DFT results

| formula | symmetry | system | functional | remark | result | measured |
|---|---|---|---|---|---|---|
| tetragonal BaPbSr2Sn4O12 | I4/mmm | - | MACE-MPA-0 (machine-learned potential) | - | highest zone-centre vibration of the computed cell 745.6 cm⁻¹ | - |
| LiP5 | Pna21 | - | DFT (PBE) | - | volume 19.4 Å³/atom | volume 18.74 Å³/atom (diffraction) |
| monoclinic Ga2SeS | C2/m | free-standing 2D crystal, number of layers: 1 | HSE06@PBE | - | ionization energy 6.43 eV | - |
| 3R-MoTe2 | R3m | - | r2SCAN meta-GGA | doubtful: it includes the strain energy of another functional's geometry | formation energy -0.32 eV/atom | MoTe2 (P21/m): formation enthalpy -84 kJ/mol (powder, 298.15 K, quoted from O'Hare and Hope) |